Computed values

| crystal | symmetry | case | theory | computed min. direct gap [eV] | measured |
|---|---|---|---|---|---|
| CsTaS3 | P63mc | - | HSE06@PBE | 1.300 | - |
| alpha-LiAlO₂ | - | - | HSEsol | 8.363 | - |
| Sb₂SeTe₂ | - | 2D slab, +1.2% in-plane biaxial strain | DFT (PBEsol) | 0.816 | - |
| SrTiO3 | Amm2 | - | GW (G0W0 from PBE) | 3.809 | SrTiO3 (cubic perovskite): smallest direct gap 3.75 eV (298 K, Gamma-Gamma) |
| 3R-MoS2 | R3m | +2.4% uniaxial strain along [11-20], other dimensions held | hybrid DFT (HSE06) | 2.089 | - |
| BaPbSn₂S₄ | No. 12 | - | GW (G0W0 from PBE) | 1.325 | - |
| MoSeTe | P-6m2 | - | DFT (PBE) | 0.535 | - |
| AgInMo2O8 | I-4 | at 15 GPa | DFT (PBEsol) | 0.671 | - |
| 1T-HfS₂ | - | [11̄00]–[0001] shear strain: +0.75% | GW (G0W0 from PBE) | 2.803 | - |
| HfSSe | - | 2D slab | DFT (PBE) | 1.003 | - |
| zincblende ZnTe | - | - | hybrid DFT (HSE06) | 1.993 | band gap 2.26 eV |
| La₃AgSiS₇ | No. 173 | -2.25% strain along the [0001] axis, no transverse cell relaxation | hybrid DFT (HSE06) | 2.927 | - |
| Ga₂Al₂PAs₃ | No. 115 | biaxially strained by +0.5% in the (001) plane | GW (G0W0 from PBE) | 1.835 | - |
| Sr₂BiTaO₆ | No. 25 | - | hybrid DFT (HSE06) | 3.132 | - |
| In₂Al₂As₂SbP | No. 6 | (100)-plane biaxial strain: +2%, cell clamped out of plane | DFT (r2SCAN) | 0.585 | - |
| KNiPS4 | P42/mnm | +1% biaxial strain in the (001) plane | TPSS | 1.022 | - |
| InGa2AlO6 | Cm | +2% uniaxial strain along [010] | HSE06@PBE | 3.982 | - |
| KSn₄P₃O₁₂ | No. 161 | biaxially strained by +1.2% in the (0001) plane | revTPSS | 4.009 | - |
| B3 AlAs | - | - | B3PW91 | 3.289 | smallest direct gap 3.01 eV (300 K) |
| Ba₃HfTi₂O₉ | No. 25 | (001)-plane biaxial strain: +1.6%, cell clamped out of plane | WC | 2.432 | - |
| ordered W₀.₅Mo₀.₅Se₂ | No. 187 | - | HSE06@PBE | 1.929 | W0.5Mo0.5Se2 (alloy, P63/mmc): smallest direct gap 1.56 eV (optical absorption at room temperature) |
| Cd2ZnS2Se | P3m1 | - | GW (G0W0 from PBE) | 1.259 | - |
| cubic HgF₂ | - | - | HSEsol | 2.730 | - |
| Na4SrSe2F2 | P4/mmm | - | HSE06+D3(BJ) | 2.442 | - |